Computed values

## HfRhGe in P-62m, -2% biaxial strain in the (0001) plane
DFT-PBEsol results
average volume per atom: 15.8 Å^3/atom

## cubic ZnHg3 in Pm-3m, cubic
DFT-PBE results
remark: doubtful
average electron speed at the Fermi level: 12.43 10⁵ m/s

## polar orthorhombic HfO2 in Pca21, orthorhombic, +2.4% biaxial strain in the (010) plane
GW (G0W0 from PBE) results
computed min. direct gap: 6.146 eV
experimental value: unstrained HfO2 (monoclinic, P21/c): smallest direct gap = 5.61 eV (powder, 300 K, diffuse reflectance)

## monoclinic Sn2Cu2Ag3Pd in Pm, monoclinic, -1% biaxial strain in the (100) plane
PET-MAD-S 1.6 (machine-learned potential) results
average volume per atom: 16.7 Å^3/atom

## V3MoO6 in R3
DFT-HSE06 results
remark: doubtful
max. atomic spin moment m_s: 2.200 Bohr magnetons

## trigonal GeSi3O8 in P3, trigonal, -1.5% biaxial strain in the (0001) plane, other dimensions held
PBE0@PBE results
computed band gap: 7.55 eV

## cubic Ni2RuFe in Fm-3m, cubic
DFT-PBE results
remark: not the ground state; doubtful
density: 9.433 g/cm3
average nearest-neighbour interatomic distance: 2.503 Å
lattice parameter a: 5.780 Å
average distance from the Ru site to its 8 nearest neighbors: 2.503 Å

## tetragonal RuTiSr2O6 in P4/mmm, tetragonal, +2.4% biaxial strain in the (100) plane
DFT-PBEsol results
remark: doubtful
average volume per atom: 12.2 Å^3/atom

## trigonal CdZnTe2 in P3m1, trigonal, -2.25% uniaxial strain along [11-20], other dimensions held
DFT-PBE results
harmonic mean of the directional hole effective masses: 0.226 m_0
E_strain: 3.570 meV/atom
uniaxial stress (tension positive): -1.413 GPa

## hexagonal TaNbP2 in P-6m2, hexagonal, -3% uniaxial strain along [1-100]
DFT-PBE results
electronic density of states near the Fermi level (within about 0.2 eV): 0.159 states/eV per atom
average electron speed at the Fermi level: 3.526 10⁵ m/s
E_strain: 10.11 meV/atom
uniaxial stress (tension positive): -6.778 GPa

## rhombohedral Li2Na2OTe in R-3m, rhombohedral
DFT-PBE results
remark: doubtful
minimum optical phonon frequency ω_min at the Γ point (imaginary modes negative): -239.1 1/cm

## tetragonal RuHfSr2O6 in I4/m, tetragonal, +2% biaxial strain in the (100) plane
LAK results
net spin moment: 0.20 μB/atom